| Compound | Symmetry | Case | Method | Remark | Result | experimental value |
|---|---|---|---|---|---|---|
| orthorhombic Fe₂AlB₂ (iron aluminum boride) | Cmmm | - | GGA-PBEsol | - | D(E) averaged from about 0.2 eV below to about 0.2 eV above EF 0.507 states/eV per atom; DOS spin polarization near EF -11.33 %; largest local spin magnetic moment μ_spin 1.209 μ_B | ordered moment = 1.22 μB (for Fe, 5 K, SQUID saturation magnetization per Fe atom) |
| tetragonal intermetallic NbMoAl₆ | P4/mmm | -4.5% strain along [001], no Poisson relaxation | r2SCAN+SOC | - | D(E) averaged from about 0.2 eV below to about 0.2 eV above EF 0.425 states/eV per atom; energy difference ΔE with respect to the unstrained lattice 28.71 meV atom⁻¹; uniaxial tensile stress (negative in compression) -14.04 GPa | - |
| orthorhombic Cr₂Te₂ClI | Pmm2 | - | TM | - | D(E) averaged from about 0.2 eV below to about 0.2 eV above EF 0.189 states/eV per atom; DOS spin polarization near EF 71.34 %; largest local spin magnetic moment μ_spin 3.129 μ_B | - |
| cubic intermetallic RhPt₃ | Pm-3m | +2.4% (001) biaxial strain, out-of-plane dimension fixed | GGA-PBEsol | - | D(E) averaged from about 0.2 eV below to about 0.2 eV above EF 1.899 states/eV per atom; ⟨vF⟩ 3.283 10⁵ m/s; energy difference ΔE with respect to the unstrained lattice 30.70 meV atom⁻¹; mean in-plane stress σ∥ (positive = tensile) 12.96 GPa | - |
| trigonal intermetallic CaZn₂Bi₂ | P-3m1 | - | WC | - | D(E) averaged from about 0.2 eV below to about 0.2 eV above EF 0.076 states/eV per atom | - |
| SnSe2 | P63/mmc | - | DFT-LDA | doubtful | D(E) averaged from about 0.2 eV below to about 0.2 eV above EF 0.271 states/eV per atom; energy relative to the I4/mcm phase 59.44 meV atom⁻¹ | - |
| rhombohedral Bi₃S₄ (bismuth sulfide) | R-3m | +0.8% equibiaxial strain in (0001) | r2SCAN+D3(BJ) | - | D(E) averaged from about 0.2 eV below to about 0.2 eV above EF 0.333 states/eV per atom; energy difference ΔE with respect to the unstrained lattice 0.920 meV atom⁻¹; mean in-plane stress σ∥ (positive = tensile) 0.784 GPa | - |
| IrCuAl2 | Cmme | at 3 GPa | r²SCAN | - | D(E) averaged from about 0.2 eV below to about 0.2 eV above EF 0.074 states/eV per atom | - |
| monoclinic intermetallic Ti₂WRu₄Co | C2/m | - | GGA-PBEsol | - | D(E) averaged from about 0.2 eV below to about 0.2 eV above EF 1.267 states/eV per atom | - |
| wilkmanite (Ni3Se4) | C2/m | - | GGA-PBEsol | - | D(E) averaged from about 0.2 eV below to about 0.2 eV above EF 0.545 states/eV per atom | - |
| tetragonal Ti₂RuRhCo₂Al₂ | P-4m2 | - | r²SCAN | - | D(E) averaged from about 0.2 eV below to about 0.2 eV above EF 0.262 states/eV per atom; DOS spin polarization near EF 98.81 %; largest local spin magnetic moment μ_spin 0.982 μ_B | - |
| tetragonal intermetallic Mn₄Pd₅ | I4/mmm | in the Mn₄Co₅ lattice | HSE03 | - | D(E) averaged from about 0.2 eV below to about 0.2 eV above EF 0.701 states/eV per atom | - |
| WRu2Pt | Amm2 | - | TPSS | - | D(E) averaged from about 0.2 eV below to about 0.2 eV above EF 0.765 states/eV per atom | - |
| monoclinic NbSn₂Se₂S₄ | C2/m | +1.5% equibiaxial strain in (001) | HSE06+D3(BJ) | - | D(E) averaged from about 0.2 eV below to about 0.2 eV above EF 0.168 states/eV per atom; energy difference ΔE with respect to the unstrained lattice 3.268 meV atom⁻¹; mean in-plane stress σ∥ (positive = tensile) 1.468 GPa | - |
| Rh3Ni2 | R-3m | - | r²SCAN | - | D(E) averaged from about 0.2 eV below to about 0.2 eV above EF 1.324 states/eV per atom; DOS spin polarization near EF -19.94 %; largest local spin magnetic moment μ_spin 0.874 μ_B | - |
| D022 NbPd3 | I4/mmm | - | r²SCAN | - | D(E) averaged from about 0.2 eV below to about 0.2 eV above EF 0.455 states/eV per atom; ⟨vF⟩ 4.731 10⁵ m/s | - |